[AM05] cubic AlLaO3: computed band-gap energy = 3.5 eV; vs measured: AlLaO3 (perovskite, R-3c): band gap 5.6 eV
[DFT-r2SCAN] SnGe2Te3 in Immm (remark: doubtful: the gap is so narrow that the bands may be crossed or inverted): computed minimum vertical band gap = 0.056 eV
[rev-vdW-DF2] PbMgO2 in P4/nmm: mass density = 5.988 g/cm^3, nearest-neighbor distance averaged over all atoms = 2.167 Å, lattice parameter a = 3.997 Å, c-axis length = 9.146 Å, mean distance between the lead site and the 4 closest atoms = 2.335 Å
[DFT-PBE] ZrCu in Cm, +1.2% biaxial strain in the (100) plane: density of states within about 0.2 eV of the Fermi energy = 0.987 states/eV per atom
[DFT-PBE] Ta2Hf3S2Se8 in Cm, +2% biaxial strain in the (010) plane, other dimensions held: density of states within about 0.4 eV of the Fermi energy = 0.320 states/eV per atom
[HSE06@PBE] Hf3S4Se2, free-standing 2D crystal: computed minimum vertical band gap = 2.029 eV
[DFT-PBE] ReCsS4 in I4_1/amd: cell volume per atom = 36 A^3/atom
[DFT (LDA)] Sn4S5Se3 in R3m, -1.5% uniaxial strain along [1-100] (remark: doubtful: the gap is so narrow that the bands may be inverted): conduction-band effective mass = 0.31 mₑ
[MACE-MPA-0 (machine-learned potential)] AlGaIn2O6 in P-6m2, +0.5% biaxial strain in the (0001) plane: strain energy = 0.520 meV per atom, mean in-plane normal stress in the tension-positive convention = 1.421 GPa
[DFT-PBE] rhombohedral FeBiO3, at 2.5 GPa: lattice parameter a = 5.590 Å, c-axis length = 13.81 Å, mass density = 8.340 g/cm^3, nearest-neighbor distance averaged over all atoms = 2.024 Å, d_min(O–first shell) = 1.950 Å, largest O–ligand distance in the first coordination shell = 2.457 Å; vs measured: FeBiO3 (R3c) at ambient pressure: density 8.37 g/cm³; FeBiO3 (rhombohedrally distorted perovskite R3c) at ambient pressure: a = 5.58, c = 13.9 Å
[WC] TaHfB2 in P4/mmm: density of states within about 0.2 eV of the Fermi energy = 0.316 states/eV per atom, avg. Fermi velocity v_F = 7.704 10⁵ m/s
[GFN1-xTB (tight binding)] BN, free-standing 2D crystal, +0.75% biaxial strain in its plane: strain energy = 3.424 meV per atom, mean in-plane 2D stress (positive = tensile) = 2.645 N/m
[PBE+D3(BJ)] Ge2SiN4 in Cc, +0.75% biaxial strain in the (001) plane: computed minimum vertical band gap = 2.617 eV
[PET-OMat-S (machine-learned potential)] SrEuO2 in P2/m, +2.4% uniaxial strain along [001]: strain energy = 4.199 meV per atom, uniaxial stress (tension positive) = 3.320 GPa
[HSEsol] Rb2ClBr in P4mm: computed minimum vertical band gap = 5.233 eV
[PET-OMat-S+D3(BJ) (machine-learned potential)] zinc-blende CdS: cell volume per atom = 25 A^3/atom; vs measured: volume 24.81 Å³/atom (diffraction)
[SevenNet-0 (machine-learned potential)] LaPd2Ge2 in I4/mmm, +2.25% shear strain between [100] and [001]: strain energy = 0.867 meV per atom, shear stress τ = 0.638 GPa
[DFT-PBEsol] wurtzite ZnS in P6_3mc: lowest optical phonon frequency at Γ (imaginary shown as negative) = 66.88 cm⁻¹, direction-averaged optical dielectric constant = 5.990; vs measured: ZnS (sphalerite, F-43m): electronic permittivity 5.2
[DFT-PBEsol] TiHf2SiO8 in Pm (remark: doubtful): conduction-band effective mass = 1.42 mₑ
[rev-vdW-DF2] AlBP2 in P-62m: mass density = 2.257 g/cm^3, nearest-neighbor distance averaged over all atoms = 1.984 Å, lattice parameter a = 6.223 Å, d_avg (P site to first-shell neighbours) = 1.907 Å
[PET-OMAD-S (machine-learned potential)] gamma-CuBr in F-43m, +2% biaxial strain in the (001) plane: strain energy = 1.396 meV per atom, mean in-plane normal stress in the tension-positive convention = 0.491 GPa
[rev-vdW-DF2] NbInS2Se2 in Pm: formation energy per atom = -0.7 eV per atom
[PBE0] rock-salt GaN: computed band-gap energy = 2.2 eV; vs measured: GaN (2H, P63mc): band gap 3.39 eV (300 K)
[PW91] PdSi in P2_13, on the lattice of CoSi: density of states within about 0.2 eV of the Fermi energy = 0.295 states/eV per atom
[rev-vdW-DF2] SnGeBi4Te8 in C2/m: computed band-gap energy = 0.4 eV
[rigid-ion Morse (force field)] BaSrZr2O6 in Amm2 (remark: doubtful): lowest optical phonon frequency at Γ (imaginary shown as negative) = 75.84 cm⁻¹
[MACE-MPA-0+D3(BJ) (machine-learned potential)] GeTi2O6 in C2: lowest optical phonon frequency at Γ (imaginary shown as negative) = 91.80 cm⁻¹
[PBEsol+D3(BJ)] GaS, sheet: IP = 6.3 eV
[EAM (force field)] L10 CuNi in P4/mmm: cell volume per atom = 12 A^3/atom
[DFT-PBEsol] Ga4FeMnO8 in F-43m, -3.6% uniaxial strain along [110] (remark: not the ground state; doubtful): density of states within about 0.4 eV of the Fermi energy = 0.207 states/eV per atom, electron spin polarization in an energy window around E_F = -95.68 %
[GW (G₀W₀@PBEsol)] MoSTe in R3m: computed minimum vertical band gap = 1.597 eV
[CHGNet 0.3.0 (machine-learned potential)] CuO in P42/mmc, -1.2% uniaxial strain along [001] (remark: without LO-TO splitting): highest phonon wavenumber at q = 0 (without LO–TO splitting) = 424 cm⁻¹; vs measured: unstrained CuO (monoclinic tenorite, C2/c): highest zone-centre phonon 633.5 cm⁻¹ (powder, in situ Raman)